At the r²SCAN+D3(BJ) level, CO2 (P42/mnm) (remark: doubtful: two programs disagree under rVV10) shows a mean atomic volume of 14.0 Å³ per atom. In experiments on CO2 (Pa-3), the volume is 14.82 Å³/atom (150 K, diffraction).

According to BLYP+D3(BJ), monoclinic PNO2F6 (C2/m) (remark: doubtful) has an orientationally averaged effective hole mass (harmonic average) of 7.468 m₀.

According to PBEsol+DMFT, B20 CrSi has a largest long-lived d-shell local moment in the paramagnetic state of 0.591 μ_B, a maximum instantaneous local moment of a d shell of 2.021 μ_B and an effective mass enhancement of 1.585.

According to hybrid DFT (HSE06), monoclinic La4SiGe3 (Cm) has a density of states within about 0.2 eV of the Fermi energy of 0.630 states/eV per atom.